Computed values

InZnTiHf in #99, (001) biaxial strain, ε = -1.2% by PET-OMAD-S (machine-learned potential) → lowest zone-center optical phonon frequency (negative if imaginary) 93.70 cm⁻¹
LiKB2O4 in #82 by r²SCAN+D3(BJ)-ATM → ΔEf -2.3 eV/atom
LaY2NO2 in P-3m1, on the lattice of LaSc2NO2 by BEEF-vdW → density of electronic states g(E) within roughly 0.2 eV on either side of the Fermi level 0.246 states/eV per atom
OsLaGe3 in #107 by PBEsol → V/N 20 Å3/atom
Al3In2P4Sb in #160 by PBEsol → ΔEf -0.3 eV/atom
InAl2NP2 in Imm2 by PET-MAD-S 1.6 (machine-learned potential) → lowest zone-center optical phonon frequency (negative if imaginary) 120.5 cm⁻¹
Ga2In2SSe3 in #160 by r²SCAN+D3(BJ) → V/N 26 Å3/atom
Cd5Be3S8 in #160 by PBEsol (remark: doubtful) → lattice contribution to the c-axis thermal conductivity at 300 K 3.591 W/mK
RuGe2 in #12, 15 GPa by r2SCAN → lowest zone-center optical phonon frequency (negative if imaginary) 140.8 cm⁻¹
GeSn2Si in #8 by MACE-MPA-0 (machine-learned potential) → V/N 30 Å3/atom
Al2Ga2In2Sb5As in #1 by MACE-MPA-0 (machine-learned potential) → longitudinal acoustic velocity (polycrystalline average) 3.932 km s⁻¹, aggregate shear-wave velocity VS 2.123 km s⁻¹, Debye temperature from elastic wave velocities 225.7 K
In2NP in #25 by MVS → theoretical bandgap energy 0.0 eV
CaNiSn in P4/nmm by HSE06 → density of electronic states g(E) within roughly 0.2 eV on either side of the Fermi level 0.536 states/eV per atom
IrBa2O4 in #139, (110) biaxial strain, ε = +0.5% by LDA → density of electronic states g(E) within roughly 0.2 eV on either side of the Fermi level 0.541 states/eV per atom
Cd5Se3Te2 in Imm2 by PBEsol → ΔEf -0.5 eV/atom
CaY3 in P4/mmm by HSE06 → theoretical bandgap energy 0.0 eV
scheelite SrWO4 in I41/a by PET-OMAD-S (machine-learned potential) → isotropic average of the lattice thermal conductivity tensor at 300 K 2.302 W/mK, phonon thermal conductivity κph in the plane normal to c at 300 K 2.418 W/mK, lattice contribution to the c-axis thermal conductivity at 300 K 2.069 W/mK, lattice thermal conductivity (κxx + κyy + κzz)/3 at 300 K with one isotope per element 2.311 W/mK [observed: thermal conductivity 3 W/(m K) (single crystal, 298 K), thermal conductivity 3.133 W/(m K) (in the basal plane, 303.15 K, laser flash diffusivity with DSC specific heat), thermal conductivity 2.948 W/(m K) (scheelite, along c)]
SnIn5Mg2Ni4 in #111 by SOGGA → density of electronic states g(E) within roughly 0.4 eV on either side of the Fermi level 0.485 states/eV per atom, alloy formation enthalpy from the P-43m parent compounds Ni4Mg3In5 and Ni4In5Sn3 -3.791 meV atom⁻¹
As4Se4IBr3 in #8 by AFQMC → cohesive energy Ec 2.584 eV/atom
Ga3Zr5HfN3 in #8 by PET-OMat-S (machine-learned potential) (remark: without LO-TO splitting) → highest Γ-point phonon frequency 509 cm⁻¹
rubidium hydrosulfide (RbHS) in #63, at 3 GPa, starting from the Cmcm structure by r²SCAN+D3(BJ) → lowest zone-center optical phonon frequency (negative if imaginary) 52.82 cm⁻¹, mean high-frequency relative permittivity 3.134, n_avg (long-wavelength limit, mean over directions) 1.770
NaScCuAgCl6 in R3 by r2SCAN → V/N 23 Å3/atom
BiInO4 in #13, (001) biaxial strain, ε = +3% by HSE06 → V/N 13 Å3/atom
Sc3NaK2Se6 in #8 by PBEsol → ΔEf -1.6 eV/atom
barium metaphosphate (BaP2O6) in #162 by SCAN+rVV10 (remark: doubtful) → harmonic average of the effective mass of holes over crystal directions 8.837 m₀
W3Mo in #71, (010) biaxial strain, ε = -1% by HSE06 → V/N 16 Å3/atom
GaAl3Zn2O8 in #166 by PBEsol → mean high-frequency relative permittivity 3.666, n_avg (long-wavelength limit, mean over directions) 1.915, birefringence (ne − no) 0.030
InFe2Ta in #225 by HSE06 → ν_VRH 0.229, longitudinal acoustic velocity (polycrystalline average) 5.876 km s⁻¹, aggregate shear-wave velocity VS 3.485 km s⁻¹, Debye temperature from elastic wave velocities 477.7 K
L12 Rh3Ta in #221, uniaxially strained by -1.2% along [110] by PBEsol → V/N 14 Å3/atom [observed: unstrained Rh3Ta (Pm-3m): volume 14.38 Å³/atom (diffraction)]
Fe2Sr2OS2H2 in #139, at the lattice parameters of Sr2Fe2OS2F2 by TM → density of electronic states g(E) within roughly 0.2 eV on either side of the Fermi level 0.394 states/eV per atom, spin polarization P close to the Fermi level -24.60 %, largest local magnetic moment (spin contribution) 3.367 μB
Ga2B2AsPSb2 in C2 by HSE06 → theoretical bandgap energy 0.8 eV
Al4CdAs4S in #160 by LDA → harmonic average of the effective mass of holes over crystal directions 0.270 m₀